| formula | symmetry | case | functional | atomic volume [A^3/atom] | experiment |
|---|---|---|---|---|---|
| HK3OS4W | #31 | - | r2SCAN+rVV10 | 24 | - |
| intermetallic Cu2Au2Sn5 | #160 | - | r2SCAN+rVV10 | 21 | - |
| GeHfTe3 | #11 | - | r2SCAN+rVV10 | 31 | - |
| intermetallic Li3IrPd2 | #187 | - | r2SCAN | 14 | - |
| BaPt2Sb2 (barium platinum antimonide) | #129 | - | r2SCAN+rVV10 | 24 | - |
| intermetallic Sr2ErGa2 | #127 | - | r2SCAN | 30 | - |
| Cs3Tl4Ca2Cl11 (cesium thallium calcium chloride) | #44 | - | r2SCAN | 36 | - |
| ScCrC2 (scandium chromium carbide) | #194 | - | PBE | 10 | - |
| BaSSn2Te2 | #44 | - | r2SCAN | 33 | - |
| intermetallic DyPdSn | #62 | - | r2SCAN | 22 | volume 21.63 Å³/atom (diffraction) |
| AlRbSiTe4 | #125 | - | r2SCAN+rVV10 | 37 | - |
| cubic antiperovskite Ca3NSb | - | - | HSE06 | 23 | volume 22.87 Å³/atom (diffraction) |
| Ca2Ti3O8 (calcium titanium oxide) | #10 | - | r2SCAN | 13 | - |
| MgPd2Be | P4/mmm | - | r2SCAN | 13 | - |
| Y2NiTe6 (yttrium nickel telluride) | #38 | - | PBEsol | 27 | - |
| Na2TiAs2 (sodium titanium arsenide) | #72 | - | r2SCAN+rVV10 | 25 | - |
| SrPb(TeO3)2 | P1 | - | r2SCAN | 18 | - |
| BaYAu2Si2 | P-3m1 | - | r2SCAN | 24 | - |
| AgBa2LiPo4 | #115 | - | r2SCAN+rVV10 | 34 | - |
| F3STa | #71 | - | r2SCAN+rVV10 | 17 | - |
| BaTh3P4 (barium thorium phosphide) | #221 | - | PBEsol | 26 | - |
| intermetallic CaHgSn | #186 | - | r2SCAN+rVV10 | 26 | - |
| Br2ClGe2La3 | #12 | non-spin-polarized | r2SCAN+rVV10 | 27 | - |
| BiMg2GaTe2 | P63/mmc | - | optB86b-vdW | 32 | - |